Q: What does HSE06 give for ScTa2Ga4 (space group I4/mmm)?
A: The density of states within about 0.2 eV of the Fermi level is 0.286 states/eV per atom.

Task: estimate the r²SCAN result for Mg2In4AlZnSn4 (space group I222) (-0.5% biaxial strain in the (010) plane).
Answer: energy relative to the unstrained cell 0.356 meV/atom and mean in-plane stress, positive in tension -0.493 GPa

Q: What does r²SCAN give for BiSbO4 (bismuth antimonate) (space group I4_1/amd)?
A: The bulk modulus is 121 GPa.

Q: What does AM05 give for HfV3O8 (space group C2/m)?
A: The density of states within about 0.4 eV of the Fermi level is 0.550 states/eV per atom, the spin polarisation near the Fermi level is 91.18 % and the largest spin moment on one atom is 1.048 μB.

Task: estimate the r²SCAN result for Ru3CuAl4 (space group Pmmm).
Answer: volume 13.2 Å³ per atom

Task: estimate the PBEsol result for YTaN2O (space group Pmc2_1) (P = 10 GPa) (remark: doubtful).
Answer: hole mass (harmonic mean over directions) 0.534 m_e

Task: estimate the PET-OMat-S+D3(BJ) (machine-learned potential) result for HfTi3O8 (space group Cm) (+2% biaxial strain in the (100) plane).
Answer: volume 12.3 Å³ per atom

Task: estimate the r²SCAN result for Ba2Zn2GeSn (space group P-6m2) (-1.5% [0001] uniaxial strain).
Answer: volume 29.5 Å³ per atom

Q: What does N12-SX give for Ti7Co (space group Pm-3)?
A: The calculated band gap is 0.00 eV.

Q: What does LDA give for SrPbBi4O8 (space group Cm) (remark: doubtful: it includes the strain energy of another functional's geometry)?
A: The energy of formation is -1.63 eV per atom.

Q: What does r2SCAN+D3(BJ) give for HfNAt (space group Pmmn)?
A: The energy of formation is -1.73 eV per atom.

Task: estimate the r²SCAN result for Ca2PbBiO6 (space group R3) ((10-10) in-plane biaxial strain of -0.5%).
Answer: density of states within about 0.2 eV of the Fermi level 0.188 states/eV per atom, energy relative to the unstrained cell 0.507 meV/atom and mean in-plane stress, positive in tension -0.871 GPa

Task: estimate the MS-B86bl result for Ruddlesden–Popper Sr3V2O7 (P = 1.5 GPa).
Answer: net moment 0.17 μB per atom

Task: estimate the r²SCAN result for Ta2Ir3Co3 (space group Pm) (lattice fixed to that of Mo2Ir3Co3) (remark: doubtful: the cells may be in different spin or electronic states, so their differences needn't come from the stated change).
Answer: reflectance at 589 nm 56.98 %, refractive index at 589 nm 4.765, extinction coefficient at 589 nm 3.327, refractive index at 193 nm 1.366 and extinction coefficient at 193 nm 2.516

Q: What does PBEsol+DMFT give for Ba2CuNi3P8 (space group P-4m2)?
A: The largest lasting moment of a d shell in the paramagnet is 0.053 μB, the largest instantaneous moment of a d shell is 0.978 μB and the mass enhancement of the quasiparticles is 1.132.

As measured, unstrained AgAlS2 (P3m1) has a volume of 18.14 Å³/atom (diffraction).
Q: What does r²SCAN give for AgAlS2 (space group P3m1) (+0.5% uniaxial strain along [11-20])?
A: The volume is 18.3 Å³ per atom.